Computed values

α-PbO2-type tin dioxide [Pbcn]
functional: PBEsol
V/N: 12 Å³ per atom
expt.: SnO2 (P42/mnm): volume = 11.92 Å³/atom (diffraction)

Ti5Cu [Cmmm]
functional: r²SCAN
V/N: 16 Å³ per atom

ScGa2 [P21/m]
functional: PET-OMAD-S (machine-learned potential)
V/N: 18 Å³ per atom
expt.: ScGa2 (Imma): volume = 18.06 Å³/atom (diffraction)

V3Mo5 [P4/mmm], at 12 GPa
functional: PET-OMat-S (machine-learned potential)
V/N: 14 Å³ per atom

Al2S3 [C2/m]
functional: r²SCAN
V/N: 19 Å³ per atom

Zr2NbIr [Ama2]
functional: r²SCAN
V/N: 19 Å³ per atom

KCdSbCl6 [P312], -1% biaxial strain in the (0001) plane
functional: SevenNet-0+D3(BJ) (machine-learned potential)
V/N: 30 Å³ per atom

TaAl5 [P4/mmm]
functional: HSEsol+SOC
V/N: 16 Å³ per atom

ZrSn2S2Se4 [P3m1]
functional: MACE-MPA-0+D3(BJ) (machine-learned potential)
V/N: 24 Å³ per atom

VRu [P4/mmm]
functional: LDA
V/N: 13 Å³ per atom
expt.: volume = 13.55 Å³/atom (diffraction)

Ca2BiSb2 [Immm], -2.4% biaxial strain in the (100) plane
functional: r²SCAN
V/N: 30 Å³ per atom

cubic spinel cadmium indate, -1.2% biaxial strain in the (111) plane
functional: HSE06
V/N: 14 Å³ per atom
expt.: unstrained CdIn2O4 (Fd-3m): volume = 13.75 Å³/atom (diffraction)

Sc2PS [P4/mmm]
functional: PBEsol
V/N: 18 Å³ per atom

In4NP2As [R3m], at 2 GPa
functional: PBEsol
V/N: 23 Å³ per atom

Cs2HfBr5I [I4mm], -1% uniaxial strain along [110]
functional: PBEsol
V/N: 36 Å³ per atom

wurtzite zinc sulfide [P63mc]
functional: HSE06
V/N: 20 Å³ per atom
expt.: volume = 19.81 Å³/atom (diffraction)

SrRu2S4O2 [C2], +1% biaxial strain in the (001) plane
functional: r²SCAN
V/N: 19 Å³ per atom

ScNb2Mo [Immm]
functional: r²SCAN
V/N: 18 Å³ per atom

Ag3Cu [Pmm2]
functional: PBEsol
V/N: 15 Å³ per atom

CaMn2Bi2 [I4/mmm], at 0.5 GPa
functional: SevenNet-0 (machine-learned potential)
V/N: 24 Å³ per atom

Ba4NiPt [P2/m]
functional: HISS
V/N: 46 Å³ per atom

Ba3In2P4 [C2/c]
functional: r²SCAN
V/N: 30 Å³ per atom

Rh4Ni [I4/m], at 2.5 GPa
functional: PBEsol
V/N: 13 Å³ per atom

LuRh2PtB [P4/mmm]
functional: SCAN
V/N: 14 Å³ per atom

CaLuZn4 [F-43m]
functional: LDA
V/N: 17 Å³ per atom

Cu2InGaTe4 [I-4], at 8 GPa
functional: r²SCAN
V/N: 26 Å³ per atom

InSnSb [P63mc], -2.4% uniaxial strain along [0001]
functional: HSEsol+SOC
V/N: 28 Å³ per atom

LiFeZr2O6 [R3]
functional: PBEsol
V/N: 11 Å³ per atom

zinc blende lead selenide
functional: r²SCAN
V/N: 40 Å³ per atom
expt.: PbSe (Fm-3m): volume = 28.45 Å³/atom (120 K, diffraction)

InAlB2N4 [Pm], -0.75% uniaxial strain along [001]
functional: PBEsol
V/N: 9 Å³ per atom

ZrTaAu [P4/nmm]
functional: EAM (force field)
remark: doubtful: it relaxed to a cell whose proportions differ from the given one's by over 8%
V/N: 20 Å³ per atom

BaLaNi2Bi2 [P-3m1]
functional: HSE06
V/N: 27 Å³ per atom